Simulation summary

formula & symmetry & case & measured & theory & result \\
\hline
PdPb₃P₄ & I-42m, #121 & - & - & SG4 & cell volume per atom 26 A^3/atom \\
chalcopyrite CdGeAs₂ & - & -1.5% (110) biaxial strain & unstrained CdGeAs2 (I-42d): band gap = 0.57 eV & HSE & computed E_g 0.6 eV \\
Sr2FeZnO6 & Fm-3m & at 9 GPa & - & LDA & DOS within ~0.2 eV of E_F 0.487 states/eV per atom; spin polarization near E_F -60.39 %; largest local spin magnetic moment μ_spin 2.124 μ_B \\
In & Pa-3, #205 & - & - & WC & DOS within ~0.2 eV of E_F 0.450 states/eV per atom \\
Co₃Sn₄ & R-3m, #166 & - & - & GGA-PBEsol & mass density 9.262 g/cm3; average nearest-neighbor distance ⟨d_NN⟩ 2.642 Å; cell length a 4.376 Å; unit-cell parameter c 21.13 Å; mean distance between the cobalt site and the 8 closest atoms 2.678 Å \\
RuAlO₃ & R-3, #148 & - & - & HSE & largest local spin magnetic moment μ_spin 0.881 μ_B \\
CoAg & R-3m, #166 & at a pressure of 6 GPa & - & HSE & computed E_g 0.0 eV \\
GeH₂ & Pnma, #62 & - & - & GGA-PBEsol & cell volume per atom 11 A^3/atom \\
WZrTe4 & Cmm2 & - & - & HSE & computed E_g 0.0 eV \\
LiZrPdGa & P-43m, #215 & - & - & MACE-MPA-0 (machine-learned potential) & formation energy per atom -0.5 eV atom⁻¹ \\
K₂ZrTaN₆ & I4/mmm, #139 & - & - & r²SCAN & DOS within ~0.4 eV of E_F 1.001 states/eV per atom \\
C₄₆H₂₆Br₆N₈O₁₂ & P-1, #2 & at a pressure of 1.5 GPa & - & SevenNet-l3i5+D3(BJ) (machine-learned potential) & softest optical mode frequency at q = 0 (negative if unstable) 12.41 cm-1 \\